Computed values

* hexagonal diamond Si: SCC-DFTB (tight binding) volume 20.4 Å³/atom [observed: Si (Fd-3m): volume = 20.02 Å³/atom (298 K, diffraction)]
* SrZn₂P₂ (P3̄m1, trigonal): rVV10 volume 21.0 Å³/atom